ZnAlAsSe in P3m1 / r2SCAN meta-GGA / volume 22.8 Å³/atom
DyNi₄B in P6/mmm, No. 191 / r2SCAN meta-GGA / volume 12.1 Å³/atom
Cs4TlZr7Ti4Nb7O42 in P1 / HSE06 hybrid DFT / volume 17.3 Å³/atom
Ag₇O₈(SO₄) in F4̄3m, No. 216 / r2SCAN meta-GGA / volume 12.4 Å³/atom
MnCo2 in P-3m1 / r2SCAN meta-GGA / volume 11.9 Å³/atom
Ca₂BN₂ in R3̄m, No. 166 / DFT (PBEsol) / volume 20.3 Å³/atom
ZrPdPt₂ in Cmcm, No. 63 / r2SCAN meta-GGA / volume 16.2 Å³/atom
beryllium diphosphide in I4̄2d, No. 122 / HSE06 hybrid DFT / volume 14.1 Å³/atom
Sc₂MoGeC in Cmcm, No. 63 / r2SCAN meta-GGA / volume 15.8 Å³/atom
Ba₅In₂Se₈ in Fmm2, No. 42 / r2SCAN meta-GGA / volume 34.9 Å³/atom
MoGeSi in I4mm, No. 107 / r2SCAN meta-GGA / volume 14.2 Å³/atom
TaNb₂Sn in P4₂/mmc, No. 131 / r2SCAN meta-GGA / volume 18.6 Å³/atom
CsSi₈H in P2₁/m, No. 11 / r2SCAN meta-GGA / volume 21.4 Å³/atom
Zr₂(BO₄)(AsO₄) in I4̄m2, No. 119 / r2SCAN meta-GGA / volume 10.7 Å³/atom
AlSi₇C₈ in F4̄3m, No. 216 / r2SCAN meta-GGA / volume 10.6 Å³/atom
CaLaInO2 in I4mm / r2SCAN meta-GGA / volume 22.6 Å³/atom
BaW₆Br₃Cl₁₁ in R3, No. 146 / r2SCAN meta-GGA / volume 30.8 Å³/atom
CuB₃SeS₃ in C2/m, No. 12 / r2SCAN meta-GGA / volume 15.0 Å³/atom
MnOsAl4 in P4/mmm / r2SCAN meta-GGA / volume 13.9 Å³/atom
LaAgMgTeO₆ in P2₁, No. 4 / r2SCAN meta-GGA / volume 12.2 Å³/atom
Hf₄ZrAl₃C₇ in P3m1, No. 156 / r2SCAN meta-GGA / volume 12.2 Å³/atom
YAgTe₂ in P4̄2₁m, No. 113 / r2SCAN meta-GGA / volume 29.9 Å³/atom
Cd2SiTe4 in I-4 / r2SCAN+rVV10 / volume 32.3 Å³/atom
Mg2Pt3O8 in R-3m / r2SCAN meta-GGA / volume 11.7 Å³/atom
CdZnInOF₅ in Pc, No. 7 / r2SCAN+rVV10 / volume 13.2 Å³/atom
tolbachite (copper(II) chloride) / r2SCAN+rVV10 / volume 21.2 Å³/atom [experiment: volume 21.92 Å³/atom (diffraction)]
V₃W in Fm3̄m, No. 225 / r2SCAN meta-GGA / volume 14.0 Å³/atom
RuO2F2 in Cmce / HSE06+D3 / volume 13.2 Å³/atom
KSr2Bi in Cmcm / r2SCAN+rVV10 / volume 46.5 Å³/atom
BO in P21/c / r2SCAN meta-GGA / volume 10.5 Å³/atom
CoCrB₂O₆ in C2/c, No. 15 / r2SCAN+U / volume 8.3 Å³/atom
Sr₂AgCuO₄ in C2/m, No. 12 / r2SCAN+U / volume 15.1 Å³/atom